DFT results

| Formula | Space group | Case | experiment | Method | Result |
|---|---|---|---|---|---|
| Nb₄MoOs₃ | #229 | - | - | GGA-PBE | enthalpy of formation -0.20 eV/atom |
| CsBaF₃ | #161 | - | - | r²SCAN+rVV10 | magnetization M 0.00 μB per atom |
| CsTiCl₃ | #194 | - | - | r²SCAN+U+rVV10 | volume per atom 28.0 Å³ per atom |
| RbGd₂Cl₇ | #65 | - | RbGd2Cl7 (Pnma): density = 3.7 g/cm³ (Ce-doped) | r²SCAN | ρ_calc 3.44 g cm⁻³; E_compound − E_competing phases 36 meV atom⁻¹; E_coh 4.33 eV/atom |
| Ta₅As₃Te₄ | #160 | - | - | r²SCAN+rVV10 | magnetization M 0.00 μB per atom |
| Bi₃IrS₆ | #146 | - | - | vdW-DF3-opt2 | enthalpy of formation -0.32 eV/atom |
| CaBiO₂Cl | #11 | - | - | r²SCAN+rVV10 | ρ_calc 5.42 g cm⁻³; E_compound − E_competing phases -56 meV atom⁻¹; E_coh 4.64 eV/atom |
| SrCa₂Zr₂O₇ | #36 | compare: mixture | - | GGA-PBE | volume per atom (PBE) 14.17 Å³ per atom; PBE formation energy -3.221 eV/atom |
| UOsAl | #63 | - | - | r²SCAN | ρ_calc 14.47 g cm⁻³; E_compound − E_competing phases 20 meV atom⁻¹; E_coh 6.13 eV/atom; Fermi-level density of states 0.93 per eV per atom |
| SrBeH₄ | #141 | - | - | r²SCAN | ρ_calc 2.63 g cm⁻³; E_coh 2.95 eV/atom |
| BiTeI | #186 | - | BiTeI (P3m1): formation enthalpy = -82.58 kJ/mol (298 K, EMF data of Aliev and Babanly 2008) | r²SCAN+D3 | enthalpy of formation -0.41 eV/atom |
| YBi₃O₄S₂ | #8 | - | - | rev-vdW-DF2 | volume per atom 17.5 Å³ per atom |
| pyrite-type SiP2 | Pa-3 | - | volume = 15.36 Å³/atom (diffraction) | r²SCAN+rVV10 | volume per atom 15.6 Å³ per atom |
| V₂NiB₂H | #127 | - | - | r²SCAN | calculated band gap 0.00 eV |
| UCuSb2 | P21/m | - | - | r²SCAN | enthalpy of formation -0.46 eV/atom |
| IrSe2Br | Pca21 | - | - | r²SCAN+D4 | enthalpy of formation -0.45 eV/atom |
| FeSbO₃ | #99 | - | - | PBE+U | ρ_calc 5.60 g cm⁻³ |
| KCoO2 | P21/c | - | - | r²SCAN+U | magnetization M 0.00 μB per atom |
| ordered ThSe₀.₅S₁.₅ | #26 | - | - | HSE | calculated band gap 1.35 eV |
| Cs2SbBrCl5 | P4/mmm | - | - | HSEsol | enthalpy of formation -1.46 eV/atom |
| Dy₂SiTe | #166 | - | - | r²SCAN | volume per atom 27.3 Å³ per atom |
| Heusler Pd₂ZrAl | #225 | - | - | GGA-PBE | ρ_calc 8.15 g cm⁻³; E_compound − E_competing phases 5 meV atom⁻¹; E_coh 5.07 eV/atom; Fermi-level density of states 0.70 per eV per atom |
| LiAg₂RhF₆ | #148 | - | - | r²SCAN | calculated lowest direct bandgap 2.49 eV |
| YFe(BO₃)₂ | #155 | bands: r2scan | - | r²SCAN | W (frontier d-orbital bandwidth) 2.94 eV; maximum hopping amplitude t_max of the frontier d bands 0.255 eV; energy spread of the frontier d-orbital levels 2.32 eV |